First-principles data

Formula & Space group & System & Method & Remark & Result & lab value \\
\hline
PtCs2Te8Se8 & P-4b2 & temperature: 300 & Boltzmann equation in r²SCAN+rVV10 & - & lattice thermal conductivity (κxx + κyy + κzz)/3 at room temperature (r2SCAN, BTE) 0.25 W/m·K; lowest principal lattice thermal conductivity at room temperature from the phonon Boltzmann equation with r2SCAN force constants 0.18 W/m·K; κL,max/κL,min at room temperature (r2SCAN, BTE) 1.67; mean relative phonon linewidth at room temperature (dispersion-corrected r2SCAN) 7.6 %; wave-like tunneling fraction of the lattice thermal conductivity at room temperature from r2SCAN with van der Waals corrections 58 % & - \\
ordered Ge0.75Si0.25O2 & Immm & temperature: 300 & Boltzmann equation in r²SCAN & - & lattice thermal conductivity (κxx + κyy + κzz)/3 at room temperature (r2SCAN, BTE) 36.29 W/m·K; smallest principal value of the lattice thermal conductivity tensor at room temperature calculated with the r²SCAN functional 31.8 W/m·K; κL,max/κL,min at room temperature (r2SCAN, BTE) 1.38; mean relative phonon linewidth at room temperature (BTE, r2SCAN) 0.83 %; off-diagonal share of the lattice thermal conductivity at room temperature from r2SCAN Boltzmann transport 1.40 % & - \\
Föppl-structure lithium peroxide & - & temperature: 300, grain: 20 & Boltzmann equation in r²SCAN & - & lattice thermal conductivity (κxx + κyy + κzz)/3 at room temperature (r2SCAN, BTE) 6.78 W/m·K; lowest principal lattice thermal conductivity at room temperature from the phonon Boltzmann equation with r2SCAN force constants 5.67 W/m·K; κL,max/κL,min at room temperature (r2SCAN, BTE) 1.30; mean relative phonon linewidth at room temperature (BTE, r2SCAN) 3.96 %; off-diagonal share of the lattice thermal conductivity at room temperature from r2SCAN Boltzmann transport 7.92 %; average lattice thermal conductivity at room temperature for a grain size of 20 nm (r2SCAN) 5 W/m·K & - \\
BiPt2Sc2Sb & P-4m2 & temperature: 300, grain: 50 & Boltzmann equation in r²SCAN & - & lattice thermal conductivity (κxx + κyy + κzz)/3 at room temperature (r2SCAN, BTE) 10.18 W/m·K; lowest principal lattice thermal conductivity at room temperature from the phonon Boltzmann equation with r2SCAN force constants 9.57 W/m·K; κL,max/κL,min at room temperature (r2SCAN, BTE) 1.10; mean relative phonon linewidth at room temperature (BTE, r2SCAN) 0.57 %; off-diagonal share of the lattice thermal conductivity at room temperature from r2SCAN Boltzmann transport 0.46 %; average lattice thermal conductivity at room temperature for a grain size of 50 nm (r2SCAN) 4 W/m·K & - \\
ordered Mg0.5Cd0.5S & P3m1 & temperature: 300 & Boltzmann equation in r²SCAN+rVV10 & - & lattice thermal conductivity (κxx + κyy + κzz)/3 at room temperature (r2SCAN, BTE) 7.63 W/m·K; lattice thermal conductivity along the least conductive direction at room temperature (dispersion-corrected r2SCAN) 3.08 W/m·K; κ_lat anisotropy (most conductive over least conductive direction) at room temperature in r2SCAN with a dispersion correction 3.2; off-diagonal share of the lattice thermal conductivity at room temperature from r2SCAN Boltzmann transport 2.18 % & - \\
zinc-blende cadmium selenide & - & temperature: 300, grain: 50 & Boltzmann equation in r²SCAN & - & lattice thermal conductivity (κxx + κyy + κzz)/3 at room temperature (r2SCAN, BTE) 8.18 W/m·K; lowest principal lattice thermal conductivity at room temperature from the phonon Boltzmann equation with r2SCAN force constants 8.18 W/m·K; κL,max/κL,min at room temperature (r2SCAN, BTE) 1.00; mean relative phonon linewidth at room temperature (BTE, r2SCAN) 2.77 %; off-diagonal share of the lattice thermal conductivity at room temperature from r2SCAN Boltzmann transport 1.78 %; average lattice thermal conductivity at room temperature for a grain size of 50 nm (r2SCAN) 2.5 W/m·K & CdSe (P63mc): thermal conductivity = 0.063 W/(cm K), or 6.3 W/(m K) (300 K) \\
AlHg2KTe4 & P3121 & temperature: 300 & Boltzmann equation in r²SCAN & - & lattice thermal conductivity (κxx + κyy + κzz)/3 at room temperature (r2SCAN, BTE) 0.26 W/m·K; lowest principal lattice thermal conductivity at room temperature from the phonon Boltzmann equation with r2SCAN force constants 0.16 W/m·K; κL,max/κL,min at room temperature (r2SCAN, BTE) 1.99; mean phonon Γ/ω (r2SCAN, 300 K) 5.4 %; off-diagonal share of κ_lat at room temperature with the r2SCAN meta-GGA 34 % & - \\
CsRbTlAsTe3 & P213 & temperature: 300 & Boltzmann equation in r²SCAN+rVV10 & - & lattice thermal conductivity (κxx + κyy + κzz)/3 at room temperature (r2SCAN, BTE) 0.22 W/m·K; lowest principal lattice thermal conductivity at room temperature from the phonon Boltzmann equation with r2SCAN force constants 0.22 W/m·K; κL,max/κL,min at room temperature (r2SCAN, BTE) 1.00; mean relative phonon linewidth at room temperature (dispersion-corrected r2SCAN) 6.2 %; wave-like tunneling fraction of the lattice thermal conductivity at room temperature from r2SCAN with van der Waals corrections 52 % & - \\
BiTlS4 & Ibca & temperature: 300 & Boltzmann equation in r²SCAN+rVV10 & - & lattice thermal conductivity (κxx + κyy + κzz)/3 at room temperature (r2SCAN, BTE) 0.80 W/m·K; lowest principal lattice thermal conductivity at room temperature from the phonon Boltzmann equation with r2SCAN force constants 0.55 W/m·K; κL,max/κL,min at room temperature (r2SCAN, BTE) 1.81; mean relative phonon linewidth at room temperature (BTE, r2SCAN) 5.20 %; off-diagonal share of the lattice thermal conductivity at room temperature from r2SCAN Boltzmann transport 25.00 % & - \\
zinc-blende ZnO & - & temperature: 300, grain: 20 & Boltzmann equation in r²SCAN & - & lattice thermal conductivity (κxx + κyy + κzz)/3 at room temperature (r2SCAN, BTE) 52.98 W/m·K; lowest principal lattice thermal conductivity at room temperature from the phonon Boltzmann equation with r2SCAN force constants 52.98 W/m·K; κL,max/κL,min at room temperature (r2SCAN, BTE) 1.00; mean relative phonon linewidth at room temperature (BTE, r2SCAN) 0.72 %; off-diagonal share of the lattice thermal conductivity at room temperature from r2SCAN Boltzmann transport 0.50 %; average lattice thermal conductivity at room temperature for a grain size of 20 nm (r2SCAN) 11.7 W/m·K & ZnO (wurtzite, P63mc): thermal conductivity = 0.54 W/(cm K), or 54 W/(m K) (300 K) \\
MgCa2SiTe & P4/nmm & temperature: 300 & Boltzmann equation in r²SCAN & - & lattice thermal conductivity (κxx + κyy + κzz)/3 at room temperature (r2SCAN, BTE) 3.60 W/m·K; smallest principal value of the lattice thermal conductivity tensor at room temperature calculated with the r²SCAN functional 1.94 W/m·K; lattice thermal conductivity anisotropy κ_max/κ_min at room temperature (r2SCAN) 2.3; mean phonon Γ/ω (r2SCAN, 300 K) 1.9 %; off-diagonal share of the lattice thermal conductivity at room temperature from r2SCAN Boltzmann transport 3.80 % & - \\
GaIrSi & Aea2 & temperature: 300 & Boltzmann equation in r²SCAN & - & lattice thermal conductivity (κxx + κyy + κzz)/3 at room temperature (r2SCAN, BTE) 7.91 W/m·K; lowest principal lattice thermal conductivity at room temperature from the phonon Boltzmann equation with r2SCAN force constants 7.76 W/m·K; κL,max/κL,min at room temperature (r2SCAN, BTE) 1.03; mean relative phonon linewidth at room temperature (BTE, r2SCAN) 0.80 %; off-diagonal share of the lattice thermal conductivity at room temperature from r2SCAN Boltzmann transport 3.00 % & - \\
zircon-type yttrium orthovanadate & - & temperature: 300 & Boltzmann equation in r²SCAN & - & lattice thermal conductivity (κxx + κyy + κzz)/3 at room temperature (r2SCAN, BTE) 9.22 W/m·K; lowest principal lattice thermal conductivity at room temperature from the phonon Boltzmann equation with r2SCAN force constants 8.14 W/m·K; κL,max/κL,min at room temperature (r2SCAN, BTE) 1.40; mean relative phonon linewidth at room temperature (BTE, r2SCAN) 1.90 %; off-diagonal share of the lattice thermal conductivity at room temperature from r2SCAN Boltzmann transport 5.00 % & thermal conductivity = 8.9 W/(m K) (in the basal plane, 295 K, quasi-one-dimensional flash method) \\
TlCs2As7 & P212121 & temperature: 300 & Boltzmann equation in r²SCAN+rVV10 & relaxed again to an a axis 11% longer than its try's & lattice thermal conductivity (κxx + κyy + κzz)/3 at room temperature (r2SCAN, BTE) 0.20 W/m·K; lowest principal lattice thermal conductivity at room temperature from the phonon Boltzmann equation with r2SCAN force constants 0.17 W/m·K; κL,max/κL,min at room temperature (r2SCAN, BTE) 1.29; mean relative phonon linewidth at room temperature (dispersion-corrected r2SCAN) 5.4 %; wave-like tunneling fraction of the lattice thermal conductivity at room temperature from r2SCAN with van der Waals corrections 50 % & - \\
NbO2 (niobium dioxide) & P21/c & temperature: 300 & Boltzmann equation in r²SCAN & - & lattice thermal conductivity (κxx + κyy + κzz)/3 at room temperature (r2SCAN, BTE) 9.19 W/m·K; lowest principal lattice thermal conductivity at room temperature from the phonon Boltzmann equation with r2SCAN force constants 7.94 W/m·K; κL,max/κL,min at room temperature (r2SCAN, BTE) 1.41; mean relative phonon linewidth at room temperature (BTE, r2SCAN) 1.87 %; off-diagonal share of the lattice thermal conductivity at room temperature from r2SCAN Boltzmann transport 4.86 % & NbO2 (I41/a): thermal conductivity = 3 W/(m K) (film, 68 nm, in the basal plane, 295 K, time-domain thermoreflectance) \\
NaNbO2 & P63/mmc & temperature: 300 & Boltzmann equation in r²SCAN & - & lattice thermal conductivity (κxx + κyy + κzz)/3 at room temperature (r2SCAN, BTE) 30.94 W/m·K; smallest principal value of the lattice thermal conductivity tensor at room temperature calculated with the r²SCAN functional 8.78 W/m·K; lattice thermal conductivity anisotropy κ_max/κ_min at room temperature (r2SCAN) 4.8; mean phonon Γ/ω (r2SCAN, 300 K) 0.9 %; off-diagonal share of the lattice thermal conductivity at room temperature from r2SCAN Boltzmann transport 0.00 % & - \\
Al4Ge3O12 & C2/m & temperature: 300 & Boltzmann equation in r²SCAN & - & lattice thermal conductivity (κxx + κyy + κzz)/3 at room temperature (r2SCAN, BTE) 23.23 W/m·K; smallest principal value of the lattice thermal conductivity tensor at room temperature calculated with the r²SCAN functional 14.3 W/m·K; κL,max/κL,min at room temperature (r2SCAN, BTE) 2.57; mean relative phonon linewidth at room temperature (BTE, r2SCAN) 0.84 %; off-diagonal share of the lattice thermal conductivity at room temperature from r2SCAN Boltzmann transport 2.35 % & - \\
ZnBeSi2N4 & I-4 & temperature: 300, grain: 20 & Boltzmann equation in r²SCAN & - & lattice thermal conductivity (κxx + κyy + κzz)/3 at room temperature (r2SCAN, BTE) 52.79 W/m·K; lowest principal lattice thermal conductivity at room temperature from the phonon Boltzmann equation with r2SCAN force constants 48.41 W/m·K; κL,max/κL,min at room temperature (r2SCAN, BTE) 1.27; mean relative phonon linewidth at room temperature (BTE, r2SCAN) 0.36 %; off-diagonal share of the lattice thermal conductivity at room temperature from r2SCAN Boltzmann transport 0.22 %; average lattice thermal conductivity at room temperature for a grain size of 20 nm (r2SCAN) 9.5 W/m·K & - \\
AlTaO4 (aluminum tantalate) & I41md & temperature: 300 & Boltzmann equation in r²SCAN & - & lattice thermal conductivity (κxx + κyy + κzz)/3 at room temperature (r2SCAN, BTE) 10.86 W/m·K; lowest principal lattice thermal conductivity at room temperature from the phonon Boltzmann equation with r2SCAN force constants 10.32 W/m·K; κL,max/κL,min at room temperature (r2SCAN, BTE) 1.08; mean relative phonon linewidth at room temperature (BTE, r2SCAN) 1.90 %; off-diagonal share of the lattice thermal conductivity at room temperature from r2SCAN Boltzmann transport 4.00 % & AlTaO4 (C2/m): thermal conductivity = 3.9 W/(m K) (polycrystal, 94.5% dense, 298 K, laser flash with DSC heat capacity) \\
ordered Zr0.5Ti0.5O2 & P2/c & temperature: 300 & Boltzmann equation in r²SCAN & - & lattice thermal conductivity (κxx + κyy + κzz)/3 at room temperature (r2SCAN, BTE) 6.47 W/m·K; smallest principal value of the lattice thermal conductivity tensor at room temperature calculated with the r²SCAN functional 4.65 W/m·K; lattice thermal conductivity anisotropy κ_max/κ_min at room temperature (r2SCAN) 1.7; mean phonon Γ/ω (r2SCAN, 300 K) 2.4 %; off-diagonal share of the lattice thermal conductivity at room temperature from r2SCAN Boltzmann transport 9.38 % & - \\
ZnGa2SnP4 & I-42m & temperature: 300, grain: 20 & Boltzmann equation in r²SCAN & - & lattice thermal conductivity (κxx + κyy + κzz)/3 at room temperature (r2SCAN, BTE) 50.21 W/m·K; lowest principal lattice thermal conductivity at room temperature from the phonon Boltzmann equation with r2SCAN force constants 48.78 W/m·K; κL,max/κL,min at room temperature (r2SCAN, BTE) 1.04; mean relative phonon linewidth at room temperature (BTE, r2SCAN) 0.42 %; off-diagonal share of the lattice thermal conductivity at room temperature from r2SCAN Boltzmann transport 0.15 %; average lattice thermal conductivity at room temperature for a grain size of 20 nm (r2SCAN) 4.77 W/m·K & - \\
V2Ba3Se8 & I-43d & temperature: 300 & Boltzmann equation in r²SCAN & - & lattice thermal conductivity (κxx + κyy + κzz)/3 at room temperature (r2SCAN, BTE) 0.36 W/m·K; lowest principal lattice thermal conductivity at room temperature from the phonon Boltzmann equation with r2SCAN force constants 0.36 W/m·K; κL,max/κL,min at room temperature (r2SCAN, BTE) 1.00; mean phonon Γ/ω (r2SCAN, 300 K) 3.9 %; off-diagonal share of κ_lat at room temperature with the r2SCAN meta-GGA 52 % & - \\
BeZnO2 & I-42d & temperature: 300 & Boltzmann equation in r²SCAN & - & lattice thermal conductivity (κxx + κyy + κzz)/3 at room temperature (r2SCAN, BTE) 26.70 W/m·K; lowest principal lattice thermal conductivity at room temperature from the phonon Boltzmann equation with r2SCAN force constants 23.43 W/m·K; κL,max/κL,min at room temperature (r2SCAN, BTE) 1.21; mean relative phonon linewidth at room temperature (BTE, r2SCAN) 0.90 %; off-diagonal share of the lattice thermal conductivity at room temperature from r2SCAN Boltzmann transport 1.14 % & - \\
GaNaGeSi2As2 & R3m & temperature: 300 & Boltzmann equation in r²SCAN+rVV10 & - & lattice thermal conductivity (κxx + κyy + κzz)/3 at room temperature (r2SCAN, BTE) 8.26 W/m·K; lattice thermal conductivity along the least conductive direction at room temperature (dispersion-corrected r2SCAN) 1.81 W/m·K; κ_lat anisotropy (most conductive over least conductive direction) at room temperature in r2SCAN with a dispersion correction 6.3; mean relative phonon linewidth at room temperature (dispersion-corrected r2SCAN) 0.9 %; off-diagonal share of the lattice thermal conductivity at room temperature from r2SCAN Boltzmann transport 1.02 % & - \\
ordered W0.5Mo0.5SeS & Pm & temperature: 300 & Boltzmann equation in r²SCAN+rVV10 & - & lattice thermal conductivity (κxx + κyy + κzz)/3 at room temperature (r2SCAN, BTE) 41.21 W/m·K; lattice thermal conductivity along the least conductive direction at room temperature (dispersion-corrected r2SCAN) 2.97 W/m·K; κL,max/κL,min at room temperature (r2SCAN, BTE) 23.26; mean relative phonon linewidth at room temperature (dispersion-corrected r2SCAN) 0.2 %; off-diagonal share of the lattice thermal conductivity at room temperature from r2SCAN Boltzmann transport 0.00 % & - \\
In4LiP3Te2 & I-4m2 & temperature: 300 & Boltzmann equation in r²SCAN+rVV10 & - & lattice thermal conductivity (κxx + κyy + κzz)/3 at room temperature (r2SCAN, BTE) 7.69 W/m·K; lattice thermal conductivity along the least conductive direction at room temperature (dispersion-corrected r2SCAN) 2.85 W/m·K; κ_lat anisotropy (most conductive over least conductive direction) at room temperature in r2SCAN with a dispersion correction 3.5; mean relative phonon linewidth at room temperature (dispersion-corrected r2SCAN) 0.8 %; off-diagonal share of the lattice thermal conductivity at room temperature from r2SCAN Boltzmann transport 0.79 % & - \\
wurtzite magnesium telluride & - & temperature: 300 & Boltzmann equation in r²SCAN+rVV10 & - & lattice thermal conductivity (κxx + κyy + κzz)/3 at room temperature (r2SCAN, BTE) 13.40 W/m·K; lattice thermal conductivity along the least conductive direction at room temperature (dispersion-corrected r2SCAN) 12.5 W/m·K; κL,max/κL,min at room temperature (r2SCAN, BTE) 1.20; mean relative phonon linewidth at room temperature (BTE, r2SCAN) 0.92 %; off-diagonal share of the lattice thermal conductivity at room temperature from r2SCAN Boltzmann transport 0.24 % & - \\
AlSi2C4P & I-42m & temperature: 300, grain: 20 & Boltzmann equation in r²SCAN & - & lattice thermal conductivity (κxx + κyy + κzz)/3 at room temperature (r2SCAN, BTE) 293.12 W/m·K; lowest principal lattice thermal conductivity at room temperature from the phonon Boltzmann equation with r2SCAN force constants 281.14 W/m·K; κL,max/κL,min at room temperature (r2SCAN, BTE) 1.06; mean relative phonon linewidth at room temperature (BTE, r2SCAN) 0.15 %; off-diagonal share of the lattice thermal conductivity at room temperature from r2SCAN Boltzmann transport 0.06 %; average lattice thermal conductivity at room temperature for a grain size of 20 nm (r2SCAN) 25.4 W/m·K & - \\
hexagonal GaTe & P63/mmc & temperature: 300, grain: 50 & Boltzmann equation in r²SCAN+rVV10 & - & lattice thermal conductivity (κxx + κyy + κzz)/3 at room temperature (r2SCAN, BTE) 12.44 W/m·K; lowest principal lattice thermal conductivity at room temperature from the phonon Boltzmann equation with r2SCAN force constants 1.77 W/m·K; κL,max/κL,min at room temperature (r2SCAN, BTE) 10.02; mean relative phonon linewidth at room temperature (BTE, r2SCAN) 0.63 %; off-diagonal share of the lattice thermal conductivity at room temperature from r2SCAN Boltzmann transport 0.30 %; direction-averaged lattice thermal conductivity κL for 50 nm grains at room temperature from dispersion-corrected r2SCAN 4.2 W/m·K & GaTe (C2/m): thermal conductivity = 8 W/(m K) (single crystal, 300 K, laser flash) \\
CuHg2GaTe4 & Pmn21 & temperature: 300 & Boltzmann equation in r²SCAN+rVV10 & - & lattice thermal conductivity (κxx + κyy + κzz)/3 at room temperature (r2SCAN, BTE) 1.04 W/m·K; lowest principal lattice thermal conductivity at room temperature from the phonon Boltzmann equation with r2SCAN force constants 0.81 W/m·K; κL,max/κL,min at room temperature (r2SCAN, BTE) 1.59; mean relative phonon linewidth at room temperature (dispersion-corrected r2SCAN) 4.4 %; off-diagonal share of the lattice thermal conductivity at room temperature from r2SCAN Boltzmann transport 8.47 % & - \\
As2Te3 (arsenic telluride) & P21/c & temperature: 300 & Boltzmann equation in r²SCAN+rVV10 & - & lattice thermal conductivity (κxx + κyy + κzz)/3 at room temperature (r2SCAN, BTE) 1.14 W/m·K; lowest principal lattice thermal conductivity at room temperature from the phonon Boltzmann equation with r2SCAN force constants 0.51 W/m·K; κL,max/κL,min at room temperature (r2SCAN, BTE) 3.39; mean relative phonon linewidth at room temperature (BTE, r2SCAN) 1.25 %; off-diagonal share of the lattice thermal conductivity at room temperature from r2SCAN Boltzmann transport 5.79 % & As2Te3 (C2/m): thermal conductivity = 2.5 W/(m K) (298 K) \\
Ga4K4Ge12Si7 & P-43n & temperature: 300 & Boltzmann equation in r²SCAN & - & lattice thermal conductivity (κxx + κyy + κzz)/3 at room temperature (r2SCAN, BTE) 5.59 W/m·K; lowest principal lattice thermal conductivity at room temperature from the phonon Boltzmann equation with r2SCAN force constants 5.59 W/m·K; κL,max/κL,min at room temperature (r2SCAN, BTE) 1.00; mean phonon Γ/ω (r2SCAN, 300 K) 0.7 %; off-diagonal share of the lattice thermal conductivity at room temperature from r2SCAN Boltzmann transport 4.26 % & - \\